formula & space group & system & functional & result & lab value \\
\hline
zinc-blende gallium(III) phosphide & F-43m & - & r2SCAN0 & E_form -0.58 eV/atom & formation enthalpy = -103 kJ/mol (from red phosphorus, at 298 K, by solution calorimetry in liquid tin) \\
La3Ni & Pnma & - & HSE06+D3 & cell volume per atom 28.0 Å^3/atom & - \\
monazite-type lead chromate & - & - & HSE06 & isotropic shear modulus 15.9 GPa; E (polycrystalline average) 40.8 GPa; isotropic Poisson's ratio 0.286; elastic stiffness constant C11 81.4 GPa; elastic stiffness constant C12 9.3 GPa; elastic stiffness constant C13 21.1 GPa & - \\
Na2Ti2As2O & I4/mmm & - & optB86b-vdW & net magnetization 0.03 μ_B/atom & - \\
SrFe12O19 & P63/mmc & - & PBE0 & cell volume per atom 10.8 Å^3/atom & volume = 10.39 Å³/atom (diffraction) \\
rhombohedral chromium(III) bromide & - & - & r2SCAN+rVV10 & Cr spin magnetic moment m_s 2.85 μ_B & ordered moment = 2.74 μB (rhombohedral layered, for Cr, 6 K, neutron powder diffraction) \\
α-TiAu & - & - & SCAN & a-axis length 3.328 Å; unit cell dimension c 5.972 Å & a = 3.335, c = 6.028 Å \\
ytterbium(II) chloride & Pbca & - & r2SCAN+rVV10 & cell volume per atom 24.1 Å^3/atom & volume = 25.61 Å³/atom (diffraction) \\
diamond cubic silicon & Fd-3m & - & LAK & a-axis length 5.466 Å & a = 5.43 Å (diamond, 300 K) \\
pentaniobium trisilicide & I4/mcm & - & PBE+D3 & E_form -0.75 eV/atom & formation enthalpy = -516 kJ/mol (give or take 0.025, at 298 K) \\
Zr2Ag & I4/mmm & - & vdW-DF-cx & cell volume per atom 20.6 Å^3/atom & volume = 21.08 Å³/atom (diffraction) \\
CdI2-type ferrous iodide & - & structure optimized with r2SCAN+rVV10+U & LC-ωPBE & calculated bandgap 7.32 eV & - \\
Ni2Si & Pnma & - & rVV10 & a-axis length 5.039 Å; b lattice parameter 3.750 Å; unit cell dimension c 7.106 Å & a = 7.061, b = 4.992, c = 3.741 Å (orthorhombic Co2Si-type, 300 K, Pbnm setting, powder x-ray diffraction, on the paper's own axes) \\
titanium beryllide & I4/mmm & - & vdW-DF3-opt2 & E_form -0.15 eV/atom & - \\
CuFeS2 & I-42d & - & LDA & Fe spin magnetic moment m_s 1.98 μ_B & ordered moment = 3.85 μB (chalcopyrite, tetragonal, for Fe, powder neutron diffraction) \\
RbY(TeO3)2 & Pnma & - & HSE06 & a-axis length 13.963 Å; b lattice parameter 6.025 Å; unit cell dimension c 9.014 Å & a = 13.728, b = 6.041, c = 8.632 Å (298 K, diffraction, on the paper's own axes) \\
zinc aluminate spinel & Fd-3m & - & MS2 & a-axis length 8.073 Å & a = 8.091 Å (normal spinel, powder X-ray diffraction) \\
trigonal cesium nitrate & - & - & HSE06 & calculated bandgap 5.55 eV & - \\
copper aluminate spinel & - & - & MS2 & E_form -2.39 eV/atom & formation enthalpy = -1824 kJ/mol (powder, DSC of the reaction with CO) \\
marcasite-type RuP2 & Pnnm & on the r2SCAN structure & HISS & calculated smallest direct band-gap energy E_g,dir 2.16 eV & - \\
A15 trivanadium silicide & Pm-3n & - & LDA & net magnetization 0.00 μ_B/atom & - \\
magnesium aluminum oxide spinel & - & at the r2SCAN geometry & HSE06 & calculated smallest direct band-gap energy E_g,dir 7.19 eV & - \\
AlB2-type uranium diboride & - & - & vdW-DF-cx & cell volume per atom 10.9 Å^3/atom & volume = 11.28 Å³/atom (diffraction) \\
CsCeCdSe3 & Cmcm & - & RPBE & E_form -1.35 eV/atom & - \\